DFT results

HfZrS3Te [P3m1]; DFT-LDA; N(E) within ~0.2 eV of EF: 0.254 states/eV per atom
Lu2Se3 [R-3c]; HSE06 hybrid DFT; calculated energy band gap: 2.89 eV
VCr3Se5S [No. 1]; HSE06 hybrid DFT; largest on-site spin moment: 3.186 μ_B
B-Ta2O5, pressure: 9 GPa; r²SCAN+rVV10+SOC; volume: 11.1 Å3/atom; vs measured: Ta2O5 (Pmmm) at ambient pressure: volume = 12.73 Å³/atom (diffraction)
TaNbCN [No. 51]; DFT (PBEsol); Debye characteristic temperature from elastic data: 571.5 K
Mn6SiGe2 [No. 189]; MACE-MPA-0 (machine-learned potential) (remark: doubtful: it relaxed to a cell whose proportions differ from the given one's by over 8%); lowest zone-center optical phonon frequency (negative if imaginary): 112.5 1/cm
MgVO3 [Cmcm], +1.6% biaxial strain in the (100) plane; r2SCAN meta-GGA; largest on-site spin moment: 0.796 μ_B; strain energy: 6.010 meV per atom; mean in-plane stress (negative in compression): 4.256 GPa
Cd3PbS4 [No. 221]; DFT (PBEsol) (remark: doubtful: the cell and its end members may not have kept one structure); energy relative to the composition-weighted average of PbS and CdS in their Fm-3m forms: 52.88 meV per atom
InAlMo2O8 [P-3m1], +1% biaxial strain in the (0001) plane, other dimensions held; DFT (PBEsol) (remark: without LO-TO splitting); ω_max(Γ): 975 1/cm
Hf2SnZrSe8 [No. 156]; MS1; electron effective mass: 0.48 mₑ
CoGe [Pnma]; r2SCAN meta-GGA; ρ: 8.516 g/cm³; average nearest-neighbor distance: 2.324 Å; cell length a: 5.354 Å; length of lattice vector b: 3.145 Å; unit-cell edge length c: 6.094 Å; average Ge-site bond length (10 nearest neighbors): 2.607 Å; vs measured: CoGe (Ni3Sn4 type, C2/m): density = 8.24 g/cm³ (pycnometric)
Na2SiN2 [C2/m], on the lattice of Na2CN2; r2SCAN meta-GGA (remark: without LO-TO splitting); ω_max(Γ): 1389 1/cm
LuMo2Si2 [No. 139]; HSEsol; volume: 16.7 Å3/atom
PbSiGe6 [No. 82]; SevenNet-l3i5 (machine-learned potential); polycrystalline transverse sound velocity: 2.035 km s⁻¹; Debye characteristic temperature from elastic data: 231.3 K
SrZnSi2N4 [I-4]; DFT (PBEsol); lowest zone-center optical phonon frequency (negative if imaginary): 142.5 1/cm; mean clamped-ion dielectric constant: 5.746; average lattice thermal conductivity at 300 K: 2.593 W/m-K; lattice thermal conductivity κ⊥ (normal to c) at 300 K: 2.878 W/m-K; lattice thermal conductivity parallel to c (300 K): 2.022 W/m-K; isotopically pure lattice thermal conductivity κ_pure at 300 K, averaged over x, y and z: 2.607 W/m-K
cubic GaN, [111] axis strained uniaxially by +1.5%; DFT (PBEsol) (remark: without LO-TO splitting); ω_max(Γ): 533 1/cm; vs measured: unstrained GaN (F-43m): highest zone-centre phonon = 552 cm⁻¹
La4O [No. 221], -2.4% (110) biaxial strain, out-of-plane dimension fixed; HISS (remark: without LO-TO splitting); ω_max(Γ): 276 1/cm
Si10GeC [No. 8]; DFT (PBEsol); volume: 18.3 Å3/atom
ZrVSe2Te2 [No. 10]; M06-SX; magnetization M: 0.27 μB/atom
Y2InSn [No. 38]; DFT (PBEsol); bulk modulus: 68 GPa
SrCa5O6 [No. 12], -1.5% (001) biaxial strain, out-of-plane dimension fixed; N12; strain energy: 6.242 meV per atom; mean in-plane stress (negative in compression): -4.375 GPa
Ba2VSbO6 [No. 225]; r²SCAN+SOC; largest on-site spin moment: 1.887 μ_B; magnitude of the largest atomic orbital magnetic moment: 0.062 μ_B
Mg3GeO [No. 221]; r2SCAN meta-GGA; lowest zone-center optical phonon frequency (negative if imaginary): 159.4 1/cm
SbSeH [P-1]; HSE06 hybrid DFT; N(E) within ~0.2 eV of EF: 0.236 states/eV per atom
Na5PS [No. 123]; HSE06 hybrid DFT; calculated minimum vertical band gap: 1.537 eV
Pb3Sn2S3Se2 [No. 160], pressure: 2 GPa; r2SCAN meta-GGA; lowest zone-center optical phonon frequency (negative if imaginary): 29.10 1/cm
HfZrZnIn [No. 139], pressure: 10 GPa; r2SCAN meta-GGA; volume: 18.3 Å3/atom
β-HgS, [001] axis strained uniaxially by +0.5%; r2SCAN meta-GGA (remark: without LO-TO splitting); ω_max(Γ): 160 1/cm; vs measured: HgS (F-43m): highest zone-centre phonon = 177 cm⁻¹ (film, optical spectra)
TiMoPtAl3 [No. 38]; HSE06 hybrid DFT; bulk modulus: 170 GPa
HgMg2SSe2 [P3m1]; r²SCAN+D3(BJ)+SOC; formation energy from the elements: -1.12 eV atom⁻¹
Mg3PtZn3Ge2 [P-62m]; PET-OMAD-S (machine-learned potential); volume: 17.0 Å3/atom
TeO2 [Fdd2], +3% shear strain between [100] and [010]; HSE06+BSE; binding energy Eb of the lowest-energy direct exciton: 0.651 eV; EX (lowest bright state): 4.517 eV; n(589 nm) with excitonic effects: 2.299; vs measured: unstrained TeO2 (P41212): refractive index = 2.26 (at 633 nm)